Computed values

PBE+D3 predicts that CdInAlO4 (No. 160) (-1% axial strain in the [0001] direction) (remark: doubtful: the differences between the cells may be largely numerical noise or rounding) has a hole eff. mass (directional harmonic avg.) of 3.069 m_e. PET-OMat-S (machine-learned potential) gives MnMo (No. 221) a Voigt–Reuss–Hill shear modulus of 51.53 GPa, a Young's modulus E in the Hill approximation of 142.2 GPa, a second-order elastic constant C11 of 239.9 GPa, a second-order elastic constant C12 of 176.4 GPa, a second-order elastic constant C44 of 71.35 GPa and a Poisson's ratio (Hill) of 0.380. PBE+U predicts that a two-dimensional (2D) nanosheet of FeGaO2Cl2 has a maximum local spin moment of 4.117 μ_B. PBEsol gives face-centered cubic iridium a bulk modulus of 391 GPa. Experimentally, it has a bulk modulus of 355 GPa (fcc). rigid-ion Morse (force field) predicts that Mg3Zn5O8 (No. 6) has a mean atomic volume of 11.8 A^3/atom. PET-OMat-S (machine-learned potential) gives GeSnO4 (No. 216) a bulk modulus of 90 GPa. vdW-DF-cx predicts that Sn2TeSe (Pmc21) (on the lattice of Ge2TeSe) has a density of states within about 0.4 eV of the Fermi energy of 0.139 states/eV per atom. r²SCAN gives Ta3VN4O4 (No. 8) a crystallographic density Dx of 7.601 g/cc, a ⟨dNN⟩ of 1.893 Å, a unit-cell edge length a of 12.85 Å, a lattice parameter b of 3.856 Å, a lattice constant c of 6.591 Å and a β angle of the conventional unit cell of 107.2 deg. PBE0 gives Mn2P2S3Se3 (No. 8) (biaxially strained by -1.5% in the (001) plane, cell otherwise fixed) (remark: doubtful: the step to a band edge, which was taken from another method's bands, may not hold here) a computed direct band gap of 3.007 eV. r²SCAN gives C40 chromium disilicide (No. 180) (under 1.5 GPa) a mean atomic volume of 11.5 A^3/atom. When CrSi2 (P6422) at ambient pressure is measured, the volume is 12.02 Å³/atom (diffraction). PET-MAD-S 1.6 (machine-learned potential) predicts that BaTiO3 (barium metatitanate) (No. 38) (-0.8% biaxial strain parallel to (001)) has a strain energy per atom of 1.740 meV per atom and an average in-plane stress (σxx + σyy)/2 (tensile > 0) of -2.721 GPa. EAM (force field) gives Fe5Pd (No. 164) a bulk modulus of 121 GPa. r2SCAN+D4 gives purple plague (gold dialuminide) a computed band gap of 0.00 eV. In the lab, it shows a band gap of 0 eV (a metal, no gap). PET-MAD-S 1.6 (machine-learned potential) predicts that SrPd2As2 (No. 139) (under 8 GPa) has a mean atomic volume of 18.3 A^3/atom. PBE predicts that Sr2ZrHfO6 (No. 123) has an E_f of -3.32 eV/atom. r²SCAN predicts that Al2BAs3 (No. 156) has a crystallographic density Dx of 4.032 g/cc, a ⟨dNN⟩ of 2.273 Å, a unit-cell edge length a of 3.796 Å, a lattice constant c of 19.11 Å and a first-shell ⟨d⟩ at the As site of 2.337 Å. PBEsol gives GeSi4 (No. 160) (-1% biaxial strain parallel to (10-10)) a lattice constant c of 46.93 Å, a crystallographic density Dx of 3.038 g/cc, a ⟨dNN⟩ of 2.345 Å, a d_min(Ge–first shell) of 2.369 Å, a d_max from Ge to its first coordination shell of 2.383 Å and a strain perpendicular to the (10-10) plane of 0.555 %. r2SCAN+rVV10 gives Re3MoS4Se4 (Pm) (remark: doubtful: it includes the strain energy of another functional's geometry) an E_f of -0.48 eV/atom. Stillinger-Weber (force field) predicts that Cd3ZnTe4 (No. 156) has a mean atomic volume of 32.4 A^3/atom. r²SCAN gives a two-dimensional (2D) nanosheet of CuTe (cupric telluride) (under an in-plane biaxial strain of +1%) a work function φ of 4.60 eV. r²SCAN gives LaScBr4Cl2 (No. 6) (+1.5% axial strain in the [001] direction) a mean atomic volume of 32.1 A^3/atom. r²SCAN gives Nb2Ti6Si7Ge (No. 47) (under 2 GPa) a d_max from Si to its first coordination shell of 2.943 Å and a volumetric strain of -1.583 %. PBEsol gives MnZnO2 (No. 156) (-3% biaxial strain parallel to (0001)) a magnetization M of 1.24 μB/atom. PBE gives Ni4SiGe3 (Pm) a mean atomic volume of 13.4 A^3/atom.